DFT-PBEsol predicts that tetragonal Zn7W [I4/mmm] has a DOS within ~0.2 eV of EF of 0.259 states/eV per atom.
r2SCAN+D3(BJ) gives trigonal Ga5In3Se5S3 [P3m1] (+1.5% equibiaxial strain in (0001)) a calculated VBM–CBM gap of 0.94 eV.
PBEsol+DMFT gives tetragonal Ga2Co5Mn [I4/mmm] (-2% equibiaxial strain in (110)) a maximum PM-phase persistent d-shell moment of 3.219 Bohr magnetons and a max. d-shell μ_inst of 3.455 Bohr magnetons.
DFT-HSE06 gives cubic RuMg2H6 [Fm-3m] (external pressure of 6 GPa) (remark: doubtful: two programs disagree under PBEsol) a reciprocal of the direction-averaged inverse hole effective mass of 0.886 m0.
DFT-HSE06 gives orthorhombic ordered CdS0.25Se0.75 [Cmmm] a calculated minimum direct energy gap of 0.466 eV.
DFT-PBEsol predicts that orthorhombic Al3Cu2NiHfSc2 [Amm2] has a volume per atom of 15.9 Å^3/atom.
SCAN+rVV10 predicts that monoclinic Ti5Al15La3O37 [Cc] (remark: doubtful: it includes the strain energy of another functional's geometry) has a formation energy of -3.41 eV per atom.
PET-MAD-S 1.6 (machine-learned potential) gives hexagonal SnKAs [P6_3mc] (-1% equibiaxial strain in (10-10)) an E_strain of 1.053 meV/atom and a mean biaxial stress (tension positive) of -0.547 GPa.
DFT-PBEsol predicts that orthorhombic Sn2C3Si3 [Amm2] has a volume per atom of 15.0 Å^3/atom.
DFT (LDA) predicts that ZnLuAlTe4 [I-4] has a reciprocal of the direction-averaged inverse hole effective mass of 1.609 m0.
SevenNet-l3i5 (machine-learned potential) gives hexagonal PtCoSi [P6_3/mmc] a volume per atom of 12.6 Å^3/atom.
LAK predicts that pilsenite (Bi4Te3) [R-3m] has a volume per atom of 39.5 Å^3/atom. Experimentally, it has a volume of 34.22 Å³/atom (diffraction).
WC gives rhombohedral Sb2S3 [R-3c] (using the Sb2Se3 cell parameters) a calculated VBM–CBM gap of 1.02 eV. Experimentally, unstrained Sb2S3 (orthorhombic stibnite, Pnma) has a band gap of 1.7 eV (single crystal, optical absorption).
DFT-r2SCAN gives RuP4 [C2221] (on the lattice of FeP4) a calculated VBM–CBM gap of 0.81 eV. Experiment gives unstrained RuP4 (r, CdP4 type, P21/c) a band gap of 0.38 eV (powder, 300 to 500 K, thermal gap, twice the resistivity activation energy, resistivity vs temperature).
DD-RSH-CAM gives chalcopyrite AlAgSe2 (+1% equibiaxial strain in (001)) a calculated minimum direct energy gap of 2.657 eV. In experiments on unstrained AlAgSe2 (I-42d), the band gap is 2.55 eV.
DFT (LDA) predicts that rhombohedral IrInF6 [R-3] has a volume per atom of 12.2 Å^3/atom.
DFT-r2SCAN predicts that tetragonal Al8Ga4PtCoLa2 [I4/mmm] has a DOS within ~0.4 eV of EF of 0.259 states/eV per atom.
DFT-PBEsol gives orthorhombic Al4Ta3 [Immm] a DOS within ~0.2 eV of EF of 0.502 states/eV per atom.
N12-SX predicts that trigonal Re2Nb2S5Te3 [P3m1] has a DOS within ~0.4 eV of EF of 0.528 states/eV per atom.
DFT-PBEsol gives tetragonal AlKTe2 [P4_2/m] a formation energy of -0.69 eV per atom.
GW (G0W0@PBEsol) predicts that rutile SnO2 [P4_2/mnm] has a calculated VBM–CBM gap of 2.68 eV. When it is measured, the band gap is 3.7 eV (n-type).
DFT-PBEsol predicts that rhombohedral Ni3Co6WTi2 [R3m] has a volume per atom of 11.1 Å^3/atom.
DFT-r2SCAN predicts that CrCo12Sn3 [P4/mmm] (remark: doubtful: it includes the strain energy of another functional's geometry) has a formation energy of 0.23 eV per atom.
DFT-r2SCAN gives KMoBr6 [R-3m] (on the lattice of RbMoBr6) a largest on-site spin moment of 0.956 Bohr magnetons.
EAM (force field) predicts that Co2PdNi2 [C2/m] has a volume per atom of 11.9 Å^3/atom.
DFT-PBEsol predicts that tetragonal Ag4FeHf5 [P4/mmm] has a DOS within ~0.2 eV of EF of 0.923 states/eV per atom, a spin polarization near EF of 6.52 % and a largest on-site spin moment of 0.592 Bohr magnetons.
PET-OMAD-S (machine-learned potential) gives tetragonal ZrPb2O2Se2 [I4/mmm] ([110] axis strained uniaxially by +2%) a volume per atom of 20.2 Å^3/atom.
r2SCAN+D3(BJ) predicts that rhombohedral Pt2S3 [R-3m] has a volume per atom of 17.9 Å^3/atom.
DFT-r2SCAN gives cubic SnTlCaNa [F-43m] (remark: doubtful: the gap is so narrow that the bands may be inverted) a conduction-band effective mass of 0.11 m0.
DFT-PBEsol gives tetragonal Pt6CrV [P4/mmm] (+1.5% equibiaxial strain in (001)) a DOS within ~0.2 eV of EF of 0.981 states/eV per atom, a spin polarization near EF of 54.53 %, a largest on-site spin moment of 3.036 Bohr magnetons and a mean biaxial stress (tension positive) of 5.126 GPa.
DFT-r2SCAN predicts that rhombohedral MoTa4 [R-3m] has a compression modulus of 216 GPa.
SevenNet-l3i5 (machine-learned potential) predicts that CoSn4 [Ccce] has a volume per atom of 22.7 Å^3/atom.